Calculated properties

AlGaO3 in R-3, -1.5% biaxial strain in the (0001) plane | PET-OMat-S (machine-learned potential) | volume per atom: 9.2 Å3/atom
K3TaNb2O9 in Amm2, +3% biaxial strain in the (100) plane | MACE-MPA-0 (machine-learned potential) | volume per atom: 14.1 Å3/atom
TaWMo2P4 in P3m1 | PET-MAD-S 1.6 (machine-learned potential) (remark: doubtful: it relaxed to a cell whose proportions differ from the given one's by over 8%) | volume per atom: 17.1 Å3/atom
LiMn2S4 in Fd-3m | AM05 | volume per atom: 16.4 Å3/atom
Sc2TaSbN4 in P-6m2 | PET-MAD-S 1.6 (machine-learned potential) | volume per atom: 11.8 Å3/atom
Hf4C3N in R-3m | PET-OMAD-S (machine-learned potential) | volume per atom: 12.0 Å3/atom
MgZnSn2O6 in Pm, +1.5% uniaxial strain along [010] | PET-OMAD-S (machine-learned potential) | volume per atom: 11.8 Å3/atom
SnZnO2 in P-4m2 | LDA | volume per atom: 14.7 Å3/atom
ZrTi3O8 in Cm, at 20 GPa | rigid-ion Morse (force field) (remark: doubtful) | volume per atom: 10.8 Å3/atom
MnCoSn2O6 in R3, +1.5% biaxial strain in the (0001) plane | CHGNet 0.3.0 (machine-learned potential) (remark: not the ground state) | volume per atom: 12.2 Å3/atom
A15 Nb3Al, -1% biaxial strain in the (110) plane | PET-OMat-S (machine-learned potential) | volume per atom: 17.6 Å3/atom
Ge2Sc2S2Te3 in Cm, at 6 GPa | r²SCAN | volume per atom: 23.6 Å3/atom
W3Ni2 in I4/mmm | PBE | volume per atom: 14.0 Å3/atom
LiFe2ZnAs2 in P4mm | PBE | volume per atom: 14.4 Å3/atom
Ni | PBE | volume per atom: 10.9 Å3/atom; vs lab value: volume 10.94 Å³/atom (293 K, diffraction)
shandite-type Ni3Sn2S2 in R-3m, +1% biaxial strain in the (11-20) plane | PBEsol | volume per atom: 16.0 Å3/atom; vs lab value: unstrained Ni3Sn2S2 (R-3m): volume 16.25 Å³/atom (diffraction)